First-principles data

r2SCAN+rVV10 gives the (100) surface of HgCd3Se4 in P-43m a surface energy γ of 0.42 J/m2.
DFT (r2SCAN) predicts that interstitial He in Hf3C2O in C2/m has a He-induced change in net cell magnetic moment (one atom added) of 0.00 Bohr magnetons.
r2SCAN, against HSE06's band edges predicts that V on Nb's site in fergusonite LuNbO4 in C2/c has a donor CTL below the CB minimum of 4.58 eV, an acceptor ionization energy ΔE_A from the valence band edge of 3.59 eV, a depth of the deepest CTL from the closest band edge of 1.64 eV, a defect PL peak position of 2.57 eV and a classical carrier capture barrier ΔE_b of 1.63 eV.
DFT-PBEsol gives YCu2Zn9 in I4_1/amd a rigidity modulus of 62 GPa and a Young's modulus of elasticity of 156 GPa.
DFT (r2SCAN) predicts that the (001) facet of ZrSiSe in P4/nmm has a surface energy γ of 0.15 J/m2.
r2SCAN+rVV10 gives TlMgAsO4·6H2O in Pmn21 a density of 3.30 g cm⁻³, an energy relative to competing phases of -1 meV per atom and a cohesive energy of 3.85 eV per atom.
Measurements on Sr2ZnTeO6 (C2/m) find a band gap of 4.14 eV (powder, 298 K, diffuse reflectance). hybrid DFT (HSE06) predicts that Sr2ZnTeO6 in C2/m has a calculated direct band gap of 3.60 eV, a calculated energy gap including spin-orbit interaction of 3.60 eV, a density of 6.13 g cm⁻³ and an energy relative to competing phases of 24 meV per atom.
DFT (r2SCAN) gives CePt2Si2 in P4/nmm a net magnetization of 0.00 μB per atom.